[AM05] BaCa3Se4 (No. 123): lowest zone-center optical phonon frequency (negative if imaginary) = 45.94 cm⁻¹
[DFT (PBEsol)] Sc3Sn (No. 194), lattice fixed to that of Ti3Sn: lowest zone-center optical phonon frequency (negative if imaginary) = 81.49 cm⁻¹
[r2SCAN meta-GGA] RuNbCN (No. 38): DOS within ~0.2 eV of EF = 0.488 states/eV per atom
[r²SCAN+rVV10] TaZr2Mn (No. 71): formation energy per atom = 0.18 eV atom⁻¹
[DFT (PBEsol)] vacancy-ordered double perovskite Rb2PtBr6 (remark: without LO-TO splitting): highest-frequency Γ mode without LO–TO splitting = 236 cm⁻¹
[r2SCAN meta-GGA] HfNbSnC (No. 164): phonon contribution to the basal-plane electrical resistivity at 300 K = 14.72 μΩ-cm, phonon-induced electrical resistivity in the c direction at 300 K = 66.90 μΩ-cm, electron-phonon coupling parameter = 0.414, mean free path le of conduction electrons at 300 K = 8.579 nm
[r2SCAN meta-GGA] Hf5Cr (No. 65), lattice fixed to that of Ti5Cr: DOS within ~0.2 eV of EF = 0.927 states/eV per atom
[PBEsol+DMFT] TiRh2Al (No. 123): largest long-lived d-shell local moment in the paramagnetic state = 0.126 Bohr magnetons, max. instantaneous d moment = 1.534 Bohr magnetons, QP mass enhancement = 1.149
[DFT (PBEsol)] Ag2Pb2BrCl5 (No. 8): low-frequency dielectric constant = 13.9
[SevenNet-l3i5 (machine-learned potential)] ScPt5S (No. 123): K0 = 202 GPa
[r²SCAN+D3(BJ)] CsKH2O2 (P1): average high-frequency dielectric constant = 2.530, directionally averaged long-wavelength refractive index = 1.590
[r2SCAN meta-GGA] KGaO2 (No. 164): density ρ = 4.784 g/cm^3, ⟨dNN⟩ = 2.199 Å, unit-cell parameter a = 3.031 Å, c = 6.144 Å, ⟨dNN⟩ (Ga site, 6-fold coordination) = 2.041 Å; vs expt.: KGaO2 (Pbca): density 3.78 g/cm³
[r²SCAN+rVV10] tetragonal PbO: atomic volume = 19.8 Å^3/atom; vs expt.: volume 19.68 Å³/atom (77 K, diffraction)
[AM05] Ag4SnSb (P4/mmm), +0.5% biaxial strain in the (110) plane: DOS within ~0.2 eV of EF = 0.320 states/eV per atom, E_strain = 0.350 meV/atom, mean in-plane normal stress in the tension-positive convention = 0.669 GPa
[r2SCAN meta-GGA] L12-ordered Pt3Cu: DOS within ~0.2 eV of EF = 0.839 states/eV per atom, isotropically averaged Drude plasma energy = 6.621 eV, product of resistivity and electron mean free path, averaged over directions = 6.857 10⁻¹⁶ Ω m², relative energy vs. the Cmmm polymorph = 5.55 meV/atom
[r²SCAN+SOC] Ta2Se3 (P21/m), -3% biaxial strain in the (010) plane: DOS within ~0.2 eV of EF = 0.363 states/eV per atom, E_strain = 18.77 meV/atom, mean in-plane normal stress in the tension-positive convention = -5.284 GPa
[r2SCAN meta-GGA] LiScSSe (No. 156): formation energy per atom = -1.91 eV atom⁻¹
[DFT (PBEsol)] CaNi4S2O6 (No. 164) (remark: doubtful: the cell and its end members may not have kept one structure): ΔE_mix vs. R-3m CaNi4O8 and R-3m CaNi4S8 = 43.13 meV/atom
[rev-vdW-DF2] MgSnF6 (No. 12): formation energy per atom = -2.81 eV atom⁻¹
[revPBE0] BaLaS2F (No. 129), ε_biax = -1% in the (100) plane: atomic volume = 26.3 Å^3/atom
[HSE06 hybrid DFT] Mg2La (No. 227) (remark: doubtful): DOS within ~0.2 eV of EF = 0.732 states/eV per atom
[r2SCAN meta-GGA] AlIn2Se2P2 (No. 12): density ρ = 5.105 g/cm^3, ⟨dNN⟩ = 2.581 Å, unit-cell parameter a = 11.88 Å, lattice constant b = 3.809 Å, c = 6.940 Å, lattice angle β of the conventional cell = 99.10 deg
[HSE06 hybrid DFT] RhCu2In (No. 123), +1.2% uniaxial deformation along [001]: calculated band-gap energy = 0.00 eV
[optB86b-vdW] RhNiAl2 (No. 123): atomic volume = 12.7 Å^3/atom
[HSE06 hybrid DFT] HfZr2N (No. 5), +0.5% uniaxial deformation along [100]: calculated band-gap energy = 0.00 eV
[r2SCAN meta-GGA] PbF2 (No. 136): density ρ = 6.647 g/cm^3, ⟨dNN⟩ = 2.439 Å, unit-cell parameter a = 5.573 Å, c = 3.945 Å, closest interatomic contact involving lead = 2.439 Å; vs expt.: PbF2 (phase not stated): density 8.24 g/cm³ (298 K)
[DFT-LDA] PtAlSi (No. 216), lattice fixed to that of PtGaSi: DOS within ~0.2 eV of EF = 0.333 states/eV per atom, mean magnitude of the group velocity on the Fermi surface = 9.180 10⁵ m/s
[HSE06 hybrid DFT] Ba3Bi2 (P-3m1): atomic volume = 46.8 Å^3/atom
[DFT (PBEsol)] Al3GaSb2Bi2 (No. 42), uniaxial [010] strain of -3%, laterally clamped: E_strain = 7.902 meV/atom, axial stress under uniaxial loading (tensile positive) = -2.843 GPa
[DFT (PBEsol)] Rb2TeO4 (No. 121) (remark: without LO-TO splitting): highest-frequency Γ mode without LO–TO splitting = 773 cm⁻¹
[r2SCAN meta-GGA] MgCu2GeTe4 (No. 121), ε_biax = +1.5% in the (001) plane: E_strain = 2.388 meV/atom, mean in-plane normal stress in the tension-positive convention = 0.886 GPa
[r2SCAN meta-GGA] BaZrSe2 (No. 194): density ρ = 6.108 g/cm^3, ⟨dNN⟩ = 2.908 Å, unit-cell parameter a = 3.890 Å, c = 16.04 Å, ⟨dNN⟩ (Ba site, 6-fold coordination) = 3.247 Å